[DFT-PBE] MoS2, sheet, +2.4% biaxial strain in its plane: lowest optical phonon at the zone centre (negative if imaginary) = 268.3 cm⁻¹
[DFT-PBE] Ti4Co5Ni (P4/mmm), uniaxial [100] strain of +2.4%, laterally clamped: mean distance to the nearest neighbour = 2.544 Å, shortest distance from Co to its first shell of neighbours = 2.506 Å, longest distance from Co to its first shell of neighbours = 3.074 Å
[r2SCAN+rVV10] ScAgBr4 (P2/m) (remark: doubtful): electron effective mass = 1.54 m_e
[DFT-PBEsol] TaNb2CN2 (C2/m), P = 12 GPa: density of states within about 0.4 eV of the Fermi level = 0.407 states/eV per atom
[DFT-r2SCAN] PtRu2GaAl2 (Cmmm), P = 5 GPa: calculated band gap = 0.0 eV
[DFT-PBEsol] Tl2TaNbS5O (Pmmm), at 1 GPa (remark: doubtful): density of states at the Fermi level = 0.218 states/eV per atom
[DFT-PBEsol] NiCuAl2 (P4/mmm), (001) in-plane biaxial strain of +1.2% (remark: without LO-TO splitting): highest zone-center phonon = 369 cm-1
[DFT-PBEsol] TaNbSb2O10 (Pm): electron effective mass = 0.53 m_e
[DFT-PBE] In8O8STe3 (P4/mmm): density of states within about 0.4 eV of the Fermi level = 0.186 states/eV per atom
[DFT-PBEsol] cubic strontium titanate (Pm-3m), (111) in-plane biaxial strain of -0.75% (remark: without LO-TO splitting): highest zone-center phonon = 552 cm-1 [lab value: unstrained SrTiO3 (cubic perovskite, Pm-3m): highest zone-centre phonon = 546.1 cm⁻¹ (single crystal, 300 K, FTIR reflectivity)]
[PBE+D3(BJ)] Mg3Al2N4 (C2/c): calculated band gap = 2.9 eV
[DFT-PBEsol] HfZr2TiO8 (Pm), (001) in-plane biaxial strain of +1.2%: longest distance from Zr to its first shell of neighbours = 2.319 Å, strain normal to the (001) plane = -1.004 %
[EAM (force field)] Fe2Co3Ni3 (P4mm): shear modulus (Hill average) = 60.44 GPa, Young's modulus (Hill average) = 161.1 GPa, elastic constant C11 = 194.0 GPa, elastic constant C12 = 143.7 GPa, elastic constant C13 = 143.6 GPa, elastic constant C33 = 193.0 GPa
[GW (G0W0@PBE)] Mo2S3Te (P3m1), uniaxial [0001] strain of +1.5%, laterally clamped: calculated band gap = 0.9 eV
[revPBE+D3(BJ)] Ga2B4N5As (P3m1), at 1.5 GPa: density of states within about 0.4 eV of the Fermi level = 0.187 states/eV per atom
[DFT-PBEsol] δ′-niobium nitride, (0001) in-plane biaxial strain of -1%: strain normal to the (0001) plane = 0.559 %
[DFT (LDA)] AgBiO2 (R-3m), on the lattice of NaBiO2: density of states within about 0.2 eV of the Fermi level = 0.064 states/eV per atom
[MACE-MPA-0 (machine-learned potential)] FeSi-type cobalt monosilicide, (001) in-plane biaxial strain of +1.2%: energy relative to the unstrained cell = 4.205 meV/atom, mean in-plane stress, positive in tension = 5.099 GPa
[GLLB-SC] CdHgSnS4 (I-4): hole mass (harmonic mean over directions) = 0.409 m_e
[WC] double perovskite Ba2MgWO6 (Fm-3m): calculated smallest direct gap = 2.871 eV
[MACE-MPA-0 (machine-learned potential)] W2S3Se (P-3m1) (remark: doubtful: it includes the strain energy of another functional's geometry): formation energy = -0.7 eV/atom
[DFT (LDA)] GeSc2TeS3 (Imm2), (001) in-plane biaxial strain of +3.6%: longest distance from Te to its first shell of neighbours = 2.860 Å, strain normal to the (001) plane = -1.422 %
[DFT-PBEsol] AlB2-type MgB2 (P6/mmm): density of states within about 0.2 eV of the Fermi level = 0.233 states/eV per atom, mean Fermi velocity = 8.449 10⁵ m/s
[DFT-PBE] WRu2 (Fd-3m): density of states within about 0.2 eV of the Fermi level = 1.316 states/eV per atom
[r2SCAN0] SrHfO3 (Pm-3m), on the lattice of SrTiO3: calculated smallest direct gap = 6.901 eV [lab value: SrHfO3 (Pnma): band gap = 6.1 eV (film, spectroscopic ellipsometry)]
[PBE+D3] Mg3PAs (Pmm2): electron effective mass = 0.16 m_e
[PBE+D3(BJ)] Bi2Sb2STe5 (Pm), +4.5% [100] uniaxial strain: lattice constant a = 7.720 Å, lattice constant b = 4.221 Å, lattice constant c = 10.11 Å, density = 6.987 g/cm³, mean distance to the nearest neighbour = 2.957 Å, shortest distance from Bi to its first shell of neighbours = 2.776 Å
[MACE-MPA-0 (machine-learned potential)] Ta4NbMoC2N4 (P3m1): shear modulus (Hill average) = 115.0 GPa, Young's modulus (Hill average) = 309.8 GPa, elastic constant C11 = 564.7 GPa, elastic constant C12 = 257.6 GPa, elastic constant C13 = 199.0 GPa, elastic constant C33 = 606.6 GPa
[DFT-PBE] trigonal Te (P3121): volume = 34 Å³/atom [lab value: volume = 33.99 Å³/atom (diffraction)]
[DFT (LDA)] Hf2Ti3CN4 (C2/m), +3% biaxial strain parallel to (100), zero out-of-plane strain: density of states within about 0.2 eV of the Fermi level = 0.375 states/eV per atom, energy relative to the unstrained cell = 38.63 meV/atom, mean in-plane stress, positive in tension = 19.00 GPa
[DFT-PBE] MnFe2Si (Fm-3m): magnetic moment = 0.7 μB/atom [lab value: saturation moment per atom = 0.44 μB (L2_1)]
[DFT-r2SCAN] 4H-zinc sulfide, +3% biaxial strain parallel to (0001), zero out-of-plane strain: calculated band gap = 2.4 eV [lab value: unstrained ZnS (4H, P63mc): band gap = 3.85 eV]